{"formula": "CuI2O6", "sg": "P2_1, #4", "case": "N-for-O substitution (site 3 of 6), 1 in 24", "xc": "HSE06", "remark": "doubtful", "theoretical largest spacing between adjacent energy levels near the Fermi level [eV]": 2.542}
{"formula": "BaSi4O9", "sg": "P-6c2", "case": "S substituting for O (3-fold site), 1 in 18", "xc": "DSH", "theoretical largest spacing between adjacent energy levels near the Fermi level [eV]": 6.977, "theoretical energy gap between occupied and unoccupied states [eV]": 6.977}
{"formula": "MnSe2O5", "sg": "C2/c", "case": "neutral Mn vacancy, 32-atom cell", "xc": "optPBE-vdW", "theoretical largest spacing between adjacent energy levels near the Fermi level [eV]": 0.631, "theoretical energy gap between occupied and unoccupied states [eV]": 0.631}
{"formula": "CaCoS2O8", "sg": "C2/m, #12", "xc": "PBEsol", "remark": "doubtful", "theoretical largest spacing between adjacent energy levels near the Fermi level [eV]": 0.935}
{"formula": "Sr3InRhO6", "sg": "R-3c, #167", "xc": "r2SCAN+rVV10", "theoretical largest spacing between adjacent energy levels near the Fermi level [eV]": 2.162, "theoretical energy gap between occupied and unoccupied states [eV]": 2.162}
{"formula": "ScSb3Se3Te3", "sg": "Cm, #8", "case": "neutral native Se interstitial, 30-atom cell", "xc": "B1WC", "theoretical largest spacing between adjacent energy levels near the Fermi level [eV]": 0.861, "theoretical energy gap between occupied and unoccupied states [eV]": 0.861}
{"formula": "RbGeVCl6", "sg": "P312, #149", "case": "neutral He interstitial defect, 27-atom cell", "xc": "HSEsol", "remark": "doubtful", "theoretical largest spacing between adjacent energy levels near the Fermi level [eV]": 1.553}
{"formula": "Mg2Sn2P3As", "sg": "C2, #5", "case": "In-for-Mg substitution, 1 in 12", "xc": "HSE06", "theoretical largest spacing between adjacent energy levels near the Fermi level [eV]": 1.704, "theoretical energy gap between occupied and unoccupied states [eV]": 0.000}
{"formula": "ordered In0.375Al0.625N", "sg": "Cm, #8", "case": "neutral N vacancy (site 1 of 8), 48-atom cell", "xc": "HSE06", "theoretical largest spacing between adjacent energy levels near the Fermi level [eV]": 3.042, "theoretical energy gap between occupied and unoccupied states [eV]": 0.000}
{"formula": "ZnGeO3", "sg": "Pnma, #62", "xc": "EV93", "theoretical largest spacing between adjacent energy levels near the Fermi level [eV]": 2.376, "theoretical energy gap between occupied and unoccupied states [eV]": 2.376}
{"formula": "InAlPSb", "sg": "P1, #1", "case": "neutral In vacancy (site 2 of 4), 32-atom cell", "xc": "HSEsol", "remark": "doubtful: the moment doesn't fit the electron count, so bands are partly filled on this k-mesh", "theoretical largest spacing between adjacent energy levels near the Fermi level [eV]": 0.442, "theoretical energy gap between occupied and unoccupied states [eV]": 0.000, "total magnetization of the cell [Bohr magnetons]": 1.993, "highest spin magnetic moment among all atomic sites [Bohr magnetons]": 0.246}
{"formula": "alpha-Mg2C3", "case": "O-for-C substitution (5-fold site), 16.7% O", "xc": "HSE06", "theoretical largest spacing between adjacent energy levels near the Fermi level [eV]": 1.764, "theoretical energy gap between occupied and unoccupied states [eV]": 1.764}
{"formula": "Rb2KNbO4", "sg": "I-42m", "case": "neutral Rb-on-K antisite, 32-atom cell", "xc": "r2SCAN0", "theoretical largest spacing between adjacent energy levels near the Fermi level [eV]": 5.697, "theoretical energy gap between occupied and unoccupied states [eV]": 5.697}
{"formula": "Ag3PSe4", "sg": "Pmn21", "case": "Cu substituting for P, 1 in 4", "xc": "HSE06", "theoretical largest spacing between adjacent energy levels near the Fermi level [eV]": 1.042, "theoretical energy gap between occupied and unoccupied states [eV]": 0.000}
{"formula": "MgCdS2", "sg": "Pmc21", "case": "neutral Cd interstitial, 32-atom cell", "xc": "HSE06", "theoretical largest spacing between adjacent energy levels near the Fermi level [eV]": 1.655, "theoretical energy gap between occupied and unoccupied states [eV]": 1.655}
{"formula": "Ta2O5", "sg": "Cmmm, #65", "case": "neutral P interstitial defect, 28-atom cell", "xc": "vdW-DF3-opt1", "theoretical largest spacing between adjacent energy levels near the Fermi level [eV]": 1.297, "theoretical energy gap between occupied and unoccupied states [eV]": 0.000, "experimental value": "undoped Ta2O5 (phase not stated): band gap = 3.9 eV"}
{"formula": "wurtzite MgSe", "case": "Na-for-Mg substitution, 1 in 18", "xc": "rVV10", "theoretical largest spacing between adjacent energy levels near the Fermi level [eV]": 2.341, "theoretical energy gap between occupied and unoccupied states [eV]": 0.000, "experimental value": "undoped MgSe (zinc blende, F-43m): band gap = 4.05 eV (300 K)"}
{"formula": "KSnFI2", "sg": "P21/m", "xc": "HSE06+D3(BJ)", "theoretical largest spacing between adjacent energy levels near the Fermi level [eV]": 3.346, "theoretical energy gap between occupied and unoccupied states [eV]": 3.346}
{"formula": "Rb2CdCl2Br2", "sg": "I4/mmm, #139", "case": "neutral Br vacancy, 35-atom cell", "xc": "DD-r2SCANH", "remark": "doubtful: the k-mesh, or the interpolation on it, may be too coarse", "theoretical largest spacing between adjacent energy levels near the Fermi level [eV]": 4.058}
{"formula": "La2WO6", "sg": "P2_1/c, #14", "xc": "GW (G0W0@HSE06)", "theoretical largest spacing between adjacent energy levels near the Fermi level [eV]": 5.423, "theoretical energy gap between occupied and unoccupied states [eV]": 5.423}
{"formula": "ScBi3S6", "sg": "R-3, #148", "xc": "DD-RSH-CAM", "theoretical largest spacing between adjacent energy levels near the Fermi level [eV]": 2.623, "theoretical energy gap between occupied and unoccupied states [eV]": 2.623}
{"formula": "BiTaO4", "sg": "P-1, #2", "case": "Ge-for-Ta substitution (site 1 of 2), 1 in 4", "xc": "HSE06", "theoretical largest spacing between adjacent energy levels near the Fermi level [eV]": 3.201, "theoretical energy gap between occupied and unoccupied states [eV]": 0.898, "total magnetization of the cell [Bohr magnetons]": 1, "highest spin magnetic moment among all atomic sites [Bohr magnetons]": 0.287, "experimental value": "undoped BiTaO4 (P-1): band gap = 3.06 eV (powder, UV-vis diffuse reflectance)"}
{"formula": "ScCd3InO6", "sg": "R3m", "xc": "TASK", "theoretical largest spacing between adjacent energy levels near the Fermi level [eV]": 1.569, "theoretical energy gap between occupied and unoccupied states [eV]": 1.569}
{"formula": "CaI2", "sg": "R-3m, #166", "case": "Se-for-I substitution, 1 in 24", "xc": "B1WC", "theoretical largest spacing between adjacent energy levels near the Fermi level [eV]": 3.028, "theoretical energy gap between occupied and unoccupied states [eV]": 1.512, "total magnetization of the cell [Bohr magnetons]": 1, "experimental value": "undoped CaI2 (P-3m1): band gap = 6.0 eV"}